Computed values

Task: estimate the PET-OMat-S (machine-learned potential) result for Fe2CoAl (space group P4/mmm, #123).
Answer: shear modulus (VRH average) 38.97 GPa, VRH-averaged elastic modulus E 107.9 GPa, c11 165.9 GPa, c12 165.2 GPa, c13 121.9 GPa and c33 245.2 GPa

Q: What does PET-OMat-S (machine-learned potential) give for Te2MoO9 (space group Cmmm, #65)?
A: The shear modulus (VRH average) is 101.0 GPa and the VRH-averaged elastic modulus E is 243.7 GPa.

Task: estimate the CHGNet 0.3.0 (machine-learned potential) result for infinite-layer SrCuO2 (space group P4/mmm, #123).
Answer: shear modulus (VRH average) 52.38 GPa, VRH-averaged elastic modulus E 134.8 GPa, c11 218.6 GPa, c12 114.9 GPa, c13 51.49 GPa and c33 131.1 GPa

Task: estimate the PET-OMat-S (machine-learned potential) result for RuNiSi2 (space group P2_1, #4).
Answer: shear modulus (VRH average) 92.57 GPa, VRH-averaged elastic modulus E 242.3 GPa, Hill-averaged Poisson ratio 0.309, longitudinal sound speed in the polycrystalline material 6.764 km s⁻¹, shear sound speed (polycrystalline) 3.558 km s⁻¹ and elastic Debye temperature θ_D 513.7 K

Task: estimate the PET-OMAD-S (machine-learned potential) result for LaCu (space group Pm-3m, #221).
Answer: shear modulus (VRH average) 14.03 GPa, VRH-averaged elastic modulus E 39.18 GPa, c11 75.32 GPa, c12 56.52 GPa, c44 18.36 GPa and Hill-averaged Poisson ratio 0.396

Q: What does MACE-MPA-0 (machine-learned potential) give for Mg3Zn2O5 (space group R-3m, #166)?
A: The shear modulus (VRH average) is 81.27 GPa, the VRH-averaged elastic modulus E is 208.4 GPa, the c11 is 292.1 GPa, the c12 is 98.63 GPa, the c13 is 85.76 GPa and the c33 is 309.6 GPa.

Task: estimate the Tersoff (force field) result for GeSi9 (space group I-4).
Answer: shear modulus (VRH average) 52.71 GPa, VRH-averaged elastic modulus E 133.5 GPa, c11 154.6 GPa, c12 59.73 GPa, c13 71.92 GPa and c33 142.3 GPa

Task: estimate the MACE-MPA-0 (machine-learned potential) result for LiFe2ZnAs2 (space group P4mm).
Answer: shear modulus (VRH average) 36.19 GPa, VRH-averaged elastic modulus E 95.86 GPa, c11 145.1 GPa, c12 57.97 GPa, c13 64.62 GPa and c33 155.5 GPa

Task: estimate the SevenNet-0 (machine-learned potential) result for RuO2 (space group Pa-3).
Answer: shear modulus (VRH average) 82.45 GPa, VRH-averaged elastic modulus E 224.7 GPa, c11 372.0 GPa, c12 222.1 GPa, c44 87.85 GPa and Hill-averaged Poisson ratio 0.362
In the lab, it shows a C44 of 144 GPa (Brillouin scattering).

Q: What does PET-MAD-S 1.6 (machine-learned potential) give for TaNbC2 (space group P-6m2, #187)?
A: The shear modulus (VRH average) is 108.4 GPa, the VRH-averaged elastic modulus E is 283.5 GPa, the Hill-averaged Poisson ratio is 0.307, the longitudinal sound speed in the polycrystalline material is 6.422 km s⁻¹, the shear sound speed (polycrystalline) is 3.388 km s⁻¹ and the elastic Debye temperature θ_D is 478.5 K.

Q: What does PBEsol give for wurtzite zinc telluride?
A: The shear modulus (VRH average) is 23.67 GPa, the VRH-averaged elastic modulus E is 61.35 GPa, the c11 is 84.34 GPa, the c12 is 37.38 GPa and the c13 is 27.19 GPa.
In the lab, ZnTe (F-43m) shows a shear modulus of 23 GPa (polycrystal, 298 K) and a Young's modulus of 61 GPa (literature aggregate value).

Q: What does PET-OMAD-S (machine-learned potential) give for Ta2V2CN3 (space group P-6m2, #187)?
A: The shear modulus (VRH average) is 160.5 GPa, the VRH-averaged elastic modulus E is 411.5 GPa, the c11 is 493.5 GPa, the c12 is 169.6 GPa, the c13 is 259.4 GPa and the c33 is 474.6 GPa.